{"formula": "black arsenic", "xc": "r2SCAN+rVV10", "remark": "doubtful: it relaxed to a cell whose proportions differ from the given one's by over 8%", "cell volume per atom [Å³ per atom]": 24, "experimental value": "volume = 22.13 Å³/atom (diffraction)"}
{"formula": "monoclinic Hf4CN3", "sg": "C2/m, #12", "case": "-1.5% biaxial strain parallel to (001)", "xc": "PBE", "cell volume per atom [Å³ per atom]": 12}
{"formula": "orthorhombic Sn5SSe2Te2", "sg": "Imm2, #44", "xc": "PBEsol", "cell volume per atom [Å³ per atom]": 28}
{"formula": "Sr3FeN3", "sg": "P63/m", "xc": "PET-OMat-S (machine-learned potential)", "cell volume per atom [Å³ per atom]": 20}
{"formula": "orthorhombic NbRuO4", "sg": "Cmmm, #65", "xc": "PBEsol", "cell volume per atom [Å³ per atom]": 11}
{"formula": "cubic HfO2 (hafnium(IV) oxide)", "sg": "Pa-3, #205", "case": "P = 3 GPa", "xc": "PBEsol", "cell volume per atom [Å³ per atom]": 11, "experimental value": "HfO2 (P21/c) at ambient pressure: volume = 11.53 Å³/atom (diffraction)"}
{"formula": "trigonal Ge2SbAsTe5", "sg": "P3m1, #156", "xc": "rev-vdW-DF2", "cell volume per atom [Å³ per atom]": 29}
{"formula": "Na3AlP2", "sg": "C2/c", "case": "-3% biaxial strain in the (001) plane", "xc": "PBEsol", "remark": "doubtful: it relaxed to a cell whose proportions differ from the given one's by over 8%", "cell volume per atom [Å³ per atom]": 21, "experimental value": "unstrained Na3AlP2 (Ibam): volume = 22.63 Å³/atom (diffraction)"}
{"formula": "trigonal Ga3Al2InN3P3", "sg": "P31m, #157", "xc": "LDA", "cell volume per atom [Å³ per atom]": 16}
{"formula": "rhombohedral HfTi2V2N5", "sg": "R-3m, #166", "xc": "PET-OMat-S (machine-learned potential)", "cell volume per atom [Å³ per atom]": 10}
{"formula": "orthorhombic ScHO2", "sg": "Cmc21, #36", "xc": "LDA", "cell volume per atom [Å³ per atom]": 10}
{"formula": "trigonal HfSn2O6", "sg": "P-3m1, #164", "xc": "PBE", "cell volume per atom [Å³ per atom]": 11}
{"formula": "CoHf2", "sg": "Fm-3m", "xc": "SevenNet-0 (machine-learned potential)", "cell volume per atom [Å³ per atom]": 20}
{"formula": "ScGaN2", "sg": "P4/mmm", "xc": "PBEsol", "cell volume per atom [Å³ per atom]": 10}
{"formula": "tetragonal LuVCd", "sg": "I4mm, #107", "xc": "PBEsol", "remark": "not the ground state", "cell volume per atom [Å³ per atom]": 21}
{"formula": "FePt3", "sg": "P4/mmm", "case": "at 6 GPa", "xc": "SevenNet-0 (machine-learned potential)", "cell volume per atom [Å³ per atom]": 14, "experimental value": "FePt3 (Pm-3m) at ambient pressure: volume = 14.42 Å³/atom (diffraction)"}